First-principles data

With rev-vdW-DF2, we obtain for the titanium tin sulfide TiSnS4 (space group C2/m, monoclinic) (remark: doubtful: it includes the strain energy of another functional's geometry) a formation energy from the elements of -0.91 eV/atom.
With GGA-PBE, we obtain for a (0001)-oriented surface of Na3As-type sodium phosphide (film thickness 13.3 Å) a surface formation energy of 0.32 J/m².
Calculations on a (100)-oriented surface of tungsten cobalt boride W2CoB2 (space group Immm, orthorhombic) (film thickness 4.7 Å) with RPBE yield a work function Φ of 4.21 eV.
With rev-vdW-DF2, we obtain for Cu_i[0] in beta-magnesium chloride (space group P-3m1, trigonal) (periodic cell with 27 atoms) a largest displacement magnitude among host-lattice atoms of 0.120 Å.
Calculations on a two-dimensional crystal of BiSb3Te6 (space group Pm, monoclinic) (layer count 2) with PBEsol+D3(BJ) yield a conduction band minimum below the vacuum level of 4.41 eV.
Calculations on L10 CuNi with EAM (force field) yield a mixing energy relative to Ni and Cu in the Fm-3m structure of 22.15 meV/atom.
With GGA-PBE, we obtain for a (11-20)-oriented surface of CaCdAsBr (space group P-6m2, hexagonal) (film thickness 9.6 Å) (remark: doubtful: it includes the strain energy of another functional's geometry) a surface formation energy of 0.03 J/m².
Calculations on Sb_Ge (5-fold site) in lanthanum iridium germanide LaIrGe3 (space group I4mm, tetragonal) (substituted fraction x = 1/15) with LDA yield a N(E) within ~0.4 eV of E_F of 0.338 states/eV per atom.
Calculations on Mn substituting for Ag in AgInSe2 (space group P4/nmm) (1 in 8) with GGA-PBEsol yield a N(E) within ~0.4 eV of E_F of 0.296 states/eV per atom, a spin polarisation near the Fermi level of 6.94 %, a total magnetization of the cell of 4.118 μB and a largest atomic spin magnetic moment of 3.783 μB.
With r²SCAN, we obtain for N_B (site 3 of 3) in omega-tungsten diboride (dopant: N, 12.5%) a lattice parameter a of 2.906 Å, a unit-cell parameter c of 15.41 Å, an average bond length at the dopant site (3 nearest neighbors) of 1.711 Å and a lattice volume change on a per-atom basis of 2.633 %.
With BLYP, we obtain for Re3MoS5Se3 (space group Pm, monoclinic) a N(E) within ~0.4 eV of E_F of 0.364 states/eV per atom.
With r²SCAN, we obtain for a (001)-oriented surface of Co-Al compound CoAl2 (space group I4/mmm, tetragonal) (film thickness 4.1 Å) a N(E) within ~0.2 eV of E_F of 1.235 states/eV per atom.
With r²SCAN, we obtain for the tantalum niobium nitride Ta5NbN6 (space group Pm, monoclinic) a lattice parameter a of 5.204 Å, a lattice constant b of 2.912 Å and a unit-cell parameter c of 9.014 Å.
With r2SCAN+D3(BJ), we obtain for Sn_Ge in cubic magnesium germanide (substituted fraction x = 1/16) (remark: doubtful: it includes the strain energy of another functional's geometry) a substitution energy E_sub of 0.50 eV.
With revPBE, we obtain for a (110)-oriented surface of tetragonal chromium monoboride (film thickness 5.1 Å) (remark: doubtful) a N(E) within ~0.2 eV of E_F of 0.776 states/eV per atom.
With LDA, we obtain for the indium gallium selenide InGaSe2 (space group P-6m2, hexagonal) a theoretical E_gap (HOMO-LUMO) of 0.183 eV.
Calculations on a (100)-oriented surface of Cd5S2Se2Te (space group Imm2, orthorhombic) (film thickness 6.4 Å) with r²SCAN yield a conduction band minimum below the vacuum level of 3.85 eV.
With GGA-PBE, we obtain for Cu_Ni (site 1 of 4) in Fe-Pt-Ni compound Fe2PtNi9 (space group P4/mmm, tetragonal) (dopant: Cu, 5.56%) a N(E) within ~0.4 eV of E_F of 0.998 states/eV per atom, a spin polarisation near the Fermi level of -52.54 %, a total magnetization of the cell of 22.31 μB and a largest atomic spin magnetic moment of 2.797 μB.
Calculations on a neutral Zr vacancy (site 2 of 6) in YHfZr2 (space group P3m1) (48-atom cell, from the pure elements) with PET-OMat-S (machine-learned potential) yield a formation energy E_f of 2.29 eV.
With PBE+D3(BJ), we obtain for SrMgF4 (space group Cmc21) (remark: doubtful: it includes the strain energy of another functional's geometry) a formation energy from the elements of -3.78 eV/atom.
With r2SCAN+D3(BJ)-ATM, we obtain for In_Si in 3C-silicon carbide (space group F-43m, cubic) (substituted fraction x = 1/27) (remark: doubtful) a total magnetization of the cell of 1 μB.
With GGA-PBE, we obtain for a two-dimensional crystal of 2H-cadmium iodide (layer count 1) a conduction band minimum below the vacuum level of 3.84 eV.
With GGA-PBEsol, we obtain for a (110)-oriented surface of WGeSi (space group I4mm, tetragonal) (film thickness 6.9 Å) a work function Φ of 4.43 eV.
With r²SCAN, we obtain for Ge_Al in alpha2-trititanium aluminide (substituted fraction x = 1/6) a theoretical E_gap (HOMO-LUMO) of 0.000 eV.
With GGA-PBEsol, we obtain for Li substituting for Cd (site 4 of 4) in MgCd4Se3Te2 (space group Cm) (1 in 12) a substitution energy E_sub of -0.21 eV.
Calculations on a (010)-oriented surface of zirconium titanium niobium nitride Zr2TiNbN4 (space group C2/m, monoclinic) (film thickness 6.3 Å) with r²SCAN yield a N(E) within ~0.2 eV of E_F of 0.489 states/eV per atom.
Experiment gives Rh3Se8 (R-3) a volume of 19.54 Å³/atom (diffraction). Calculations on the rhodium selenide Rh3Se8 (space group R-3, rhombohedral) with GGA-PBEsol yield a cell volume per atom of 19.0 Å³/atom.
Calculations on a (110)-oriented surface of rock-salt scandium nitride (film thickness 6.3 Å) with MACE-MPA-0 (machine-learned potential) yield a surface formation energy of 2.27 J/m².
In experiments on ZnSe (F-43m), the electron affinity is 4.1 eV. With r²SCAN, we obtain for the (10-10) surface of 4H-ZnSe (space group P63mc) (3.4 Å film) a conduction band minimum below the vacuum level of 3.35 eV.
Calculations on As substituting for Se in a sheet of GaSe (1 in 18) with r²SCAN (remark: doubtful: it includes the strain energy of another functional's geometry) yield a substitution energy E_sub of 1.77 eV.
Calculations on the (010) surface of InAlGa2S6 (space group Cm) (3.7 Å film) with PET-OMAD-S (machine-learned potential) yield a surface formation energy of 0.42 J/m².
Calculations on the cadmium manganese telluride CdMnTe2 (space group Cm, monoclinic) with GGA-PBEsol yield a lattice parameter a of 7.693 Å, a lattice constant b of 4.509 Å and a unit-cell parameter c of 7.733 Å.